Calculated properties

With LDA, we obtain for a sheet of monoclinic W₃MoS₄Te₄ (Cm) (2 layers thick) an ionization potential of 5.3 eV. With PET-OMat-S (machine-learned potential), we obtain for orthorhombic AgSnCrSe₃(010) surface (Cmcm) (d_slab = 14.4 Å) a surface energy of 0.2 J/m². With PBEsol+DMFT, we obtain for a (001) film of MgRuO₄ (thickness ≈ 8 Å, indexed as {101} in the underlying tetragonal cell) a largest lasting moment of a d shell in the paramagnet of 1.179 μB and a largest instantaneous moment of a d shell of 1.951 μB. Calculations on the Te_Se defect in monoclinic Ag₂CdSiS₂Se₂ (C2) (1 in every 8 substituted) with HSE06 yield a calculated widest gap near the Fermi level of 1.540 eV and a calculated gap between filled and empty levels of 1.540 eV. When undoped MoO3 (orthorhombic alpha-MoO3, Pnma) is measured, the band gap is 3.2 eV. Calculations on the Au_Mo defect in MoO₃-II (P2₁/m) (1 in every 8 substituted) with LDA (remark: doubtful) yield a calculated widest gap near the Fermi level of 0.458 eV. Calculations on TaTi5 (P6/mmm) with PET-OMat-S (machine-learned potential) yield an elastic Debye temperature of 329.5 K. With r2SCAN, we obtain for Sr4Pt2Cu6PbAs7 (C2) (close pair) a shortest distance between the two Pb atoms of 3.154 Å. With HSEsol, we obtain for YRhAl4Ge2 (R-3m) a density of states within about 0.2 eV of the Fermi level of 0.188 states/eV per atom.